Calculated properties

r2SCAN0 predicts that AlVTe2O8 (space group P21/c) has a theoretical E_gap of 5.18 eV. In experiments on it, the band gap is 2.9 eV (UV-vis diffuse reflectance).